| compound | symmetry | system | functional | remark | computed band gap [eV] | lab value |
|---|---|---|---|---|---|---|
| NaInTe2 (101) | I4/mcm, #140 | 5.4 Å film | DFT (PBE) | - | 1.25 | - |
| NbCoPb (110) | F-43m, #216 | 10.6 Å film | DFT (LDA) | doubtful: the gap is so narrow that the bands may be crossed or inverted | 0.02 | - |
| AuAg | R-3m | (10-10) surface, 5.9 Å film | DFT (PBE) | - | 0.00 | - |
| ordered Hf0.5Zr0.25Ti0.25O2 | P-42m, #111 | - | GLLB-SC | - | 5.65 | - |
| 4H-ZnS (11-20) | P63mc, #186 | 5.7 Å film | HSE06@PBE | - | 3.88 | bulk ZnS (4H, P63mc): band gap 3.85 eV |
| La4N2Se3 (100) | Pnnm, #58 | 10.8 Å film | DFT (PBE) | - | 0.86 | - |
| SnSiGeO6 | P1 | - | hybrid DFT (HSE06) | - | 4.82 | - |
| In2AlPSb2 (010) | Cm, #8 | 4.4 Å film | DFT (LDA) | - | 1.46 | - |
| EuAu5 | P6/mmm, #191 | - | DFT (PBEsol) | - | 0.00 | band gap 0 eV (metallic, no gap) |
| HgCdSe2 | P3m1 | (11-20) surface, 8.8 Å film | DFT (PBE) | - | 1.06 | - |
| monoclinic NaOH | P21/m, #11 | - | r²SCAN+D3(BJ) | - | 3.67 | - |
| B2 NiAl (110) | - | 12.1 Å film | DFT (LDA) | - | 0.00 | bulk NiAl (CsCl structure, Pm-3m): band gap 0 eV (metallic, no gap) |
| PbSnSSe (11-20) | R3m, #160 | 4.2 Å film | DFT (LDA) | - | 1.27 | - |
| Ti3GaAl2 | P2/m | (001) surface, 13.9 Å film | DFT (LDA) | - | 0.00 | - |
| TiGeO4 | P-421m, #113 | - | hybrid DFT (HSE06) | - | 3.25 | - |
| ordered Cd0.5Zn0.5Se0.5Te0.5 (11-20) | R3m, #160 | 6.3 Å film | DFT (PBE) | - | 1.67 | - |
| HgSnSe3 | P3m1, #156 | - | PBEsol+D3 | - | 0.00 | - |
| HfWCN | P3m1, #156 | - | revPBE | - | 0.00 | - |
| t-Te (0001) | - | 4.0 Å film | HSEsol | - | 0.00 | bulk Te (P3121): band gap 0.33 eV |
| rock-salt SrSe | - | - | PBE0@PBE | - | 3.78 | band gap 3.81 eV (NaCl type, single crystal, 2 K, indirect, X conduction band to Γ valence band) |
| Ca2ZrRuO6 | I4/m, #87 | - | DFT (PBEsol) | - | 0.00 | - |
| FeS | P4/nmm, #129 | 2D sheet, 4 layers | PBE+D3(BJ) | doubtful | 0.00 | FeS (P-62c): band gap 0.1 eV (p-type) |
| Au2AgSn | Fm-3m | - | DFT (PBEsol) | - | 0.00 | - |
| NiB (001) | Cmcm, #63 | 10.4 Å film | DFT (PBEsol) | - | 0.00 | bulk NiB (Cmcm): band gap 0 eV (metallic, no gap) |
| GaScN2 | P4/mmm | - | DFT (PBE) | - | 0.00 | - |
| ordered Ba2AlTa0.5Nb0.5O6 | I4/mmm, #139 | - | TPSS | - | 0.66 | - |
| Ga2AlAs3 | I-4m2, #119 | - | HSEsol | doubtful: the result may owe much to the strain of another method's geometry | 1.33 | - |
| In2Ga2SSe3 | Cm | sheet, 2 layers | HSE06@PBE | - | 1.89 | - |
| ordered W0.5Mo0.5SeTe | Pmn21, #31 | 2D sheet, 2 layers | r²SCAN+D3(BJ) | - | 0.00 | - |
| ZrSnTe10 | - | 2D sheet | hybrid DFT (HSE06) | - | 0.00 | - |
| WAl5 (10-10) | P6322, #182 | 8.4 Å film | DFT (r2SCAN) | - | 0.00 | - |
| orthorhombic GeSe | - | 2D sheet, 2 layers | HSE06@PBE | - | 1.51 | GeSe (Pnma): band gap 1.26 eV (nanostructure, 4 layers, diffuse reflectance) |